Computed values

Within r2SCAN meta-GGA, Mo1 Ta1 in Cmmm is found to have an average volume per atom of 16.7 Å³/atom.
Within r2SCAN meta-GGA, SrAu2Se2 in I41/amd is found to have an average volume per atom of 27.0 Å³/atom.
Within r2SCAN meta-GGA, La1 O6 Tl3 in P2<sub>1</sub>/m is found to have an average volume per atom of 14.4 Å³/atom.
Within r2SCAN meta-GGA, Al1 C2 Ga1 Mo4 in P-6m2 is found to have an average volume per atom of 13.2 Å³/atom.
Hg1 Si1 Te4 Tl2 in I-42m was studied in r2SCAN+rVV10, where its average volume per atom equals 31.4 Å³/atom.
Ag1 Re2 Ti3 in P4/mmm was studied in r2SCAN meta-GGA, where its average volume per atom equals 15.8 Å³/atom.
Within r2SCAN meta-GGA, C1 Se2 Ti6 in C2/m is found to have an average volume per atom of 14.8 Å³/atom.
Cu3 P12 Re1 Si8 in P1 was studied in r2SCAN meta-GGA, where its average volume per atom equals 18.0 Å³/atom.
Cs1 Cu2 Se3 in Cmcm was studied in r2SCAN+rVV10, where its average volume per atom equals 26.0 Å³/atom.
Ba8Ta7O24 in P3m1 was studied in r2SCAN meta-GGA, where its average volume per atom equals 14.4 Å³/atom.
Within r2SCAN+rVV10, C1 Th2 in R-3m is found to have an average volume per atom of 24.8 Å³/atom.
Within r2SCAN+rVV10, cuprous azide in I4<sub>1</sub>/amd is found to have an average volume per atom of 11.4 Å³/atom.
Within HSE06+D3, Ga2 Se1 Si1 in I-42d is found to have an average volume per atom of 22.5 Å³/atom.
Within r2SCAN+U, Ca2MnTaO6 in P21/m is found to have an average volume per atom of 11.8 Å³/atom.
alacranite (As<sub>8</sub>S<sub>9</sub>) was studied in r2SCAN+rVV10, where its average volume per atom equals 25.2 Å³/atom. In experiments on it, the volume is 25.21 Å³/atom (diffraction).
Within r2SCAN meta-GGA, MoSe in P63/m is found to have an average volume per atom of 24.2 Å³/atom.
Within r2SCAN meta-GGA, NbPd6Ag in P4/mmm is found to have an average volume per atom of 15.4 Å³/atom.